Mg7CdTa16O48 (Fmmm)
functional: HSE06
calculated Eg: 4.44 eV

Cd4MnIn2Te8 (I-4m2)
functional: HSE06
calculated Eg: 1.59 eV

In3Al8BiP12 (P1)
functional: DD-RSH-CAM with spin-orbit coupling
calculated Eg: 0.80 eV

Na8ZrO6 (R-3)
functional: r2SCAN
calculated Eg: 3.44 eV

Bi7Ta3O18 (P1)
functional: HSE06
calculated Eg: 3.71 eV

LaRe2Si2 (Imma)
functional: r2SCAN
calculated Eg: 0.00 eV

Pd3Sn2P (Cmc2_1)
functional: r2SCAN
calculated Eg: 0.00 eV

CsHoSiS4 (P212121)
functional: HSE06
remark: 4f levels left out
calculated Eg: 3.98 eV

Ca6ZrS8 (Fm-3m)
functional: HSE06
calculated Eg: 3.07 eV

Mg3WO6 (R3)
functional: HSE06
calculated Eg: 4.85 eV

Zn3BeTe4 (P-43m)
functional: HSE06
calculated Eg: 2.78 eV

Na5AuO3 (C2/m)
functional: HSE06
calculated Eg: 3.52 eV

BiSbO4 (I41/a)
functional: G0W0 with spin-orbit coupling
calculated Eg: 3.84 eV

orthorhombic BaCu2Se2
functional: r2SCAN
calculated Eg: 0.99 eV
measured: band gap = 1.63 eV (diffuse reflectance)

Li3BiSiO5 (Pna2_1)
functional: DD-r²SCANH with spin-orbit coupling
calculated Eg: 5.08 eV

NaCeFe4As4 (P4/mmm)
functional: r2SCAN
calculated Eg: 0.00 eV